Simulation summary

When tetragonal ordered ZnTe0.6Se0.4 [I4/mmm] is calculated with r2SCAN+rVV10, the volume is 25 A^3/atom.
We ran DFT (r2SCAN) on rhombohedral W6Mn23 [R-3m] and found that its volume is 13 A^3/atom.
We ran r2SCAN+rVV10 on PdZrF8 [P21] and found that its volume is 15 A^3/atom.
When rhombohedral PdScTe3 [R-3m] is calculated with r2SCAN+rVV10, the volume is 27 A^3/atom.
When trigonal As5F3 [P-3] is calculated with r2SCAN+rVV10, the volume is 24 A^3/atom.
When orthorhombic ScZrF7 [Cmcm] is calculated with r2SCAN+rVV10, the volume is 15 A^3/atom.
When tetragonal ScAg3GaBi3 [P4/mmm] (no spin) is calculated with r2SCAN+rVV10, the volume is 23 A^3/atom.
We ran r2SCAN+rVV10 on Sn2(PO4)Cl [P21] and found that its volume is 18 A^3/atom. When Sn2(PO4)Cl (Ama2) is measured, the volume is 17.37 Å³/atom (diffraction).
When Mo4Te3 [C2/m] is calculated with r2SCAN+rVV10, the volume is 22 A^3/atom.
When triclinic FeSc3O6 [P1] is calculated with r2SCAN+U, the volume is 12 A^3/atom.
We ran DFT (r2SCAN) on hexagonal ordered Zr2Ta0.5Nb0.5N3 [P-62m] and found that its volume is 13 A^3/atom.
When tetragonal Sn4As2Se [P4/nmm] is calculated with r2SCAN+rVV10, the volume is 25 A^3/atom.
We ran DFT (r2SCAN) on orthorhombic Ca3MoO5 [Pnma] and found that its volume is 14 A^3/atom.
When tetragonal VRu3Ge2 [P4/nmm] is calculated with DFT (r2SCAN), the volume is 13 A^3/atom.
We ran DFT (r2SCAN) on rhombohedral Tl6IrO12 [R-3] and found that its volume is 14 A^3/atom.
When tetragonal Cu2ScAlCr8S16 [P-4m2] is calculated with DFT (r2SCAN), the volume is 18 A^3/atom.
We ran DFT (r2SCAN) on monoclinic SrMgPF [C2/m] and found that its volume is 21 A^3/atom.
When orthorhombic Ga2RuO6 [Pmc21] is calculated with DFT (r2SCAN), the volume is 11 A^3/atom.
We ran r2SCAN+U on rhombohedral Mn3TeO6 [R3] and found that its volume is 12 A^3/atom. Measurements on Mn3TeO6 (R-3) find a volume of 12.11 Å³/atom (293 K, diffraction).
When hexagonal CoH [P63/mmc] is calculated with DFT (r2SCAN), the volume is 6 A^3/atom.
We ran r2SCAN+rVV10 on monoclinic OsSbTe [P21/c] and found that its volume is 22 A^3/atom.
We ran DFT (r2SCAN) on Na2Ti2NbTe5 [Pmm2] and found that its volume is 26 A^3/atom.
When monoclinic ZnGa2SiO6 [P2/m] is calculated with DFT (r2SCAN), the volume is 10 A^3/atom.
When orthorhombic SrCaMoO5 [Pna21] is calculated with DFT (r2SCAN), the volume is 13 A^3/atom.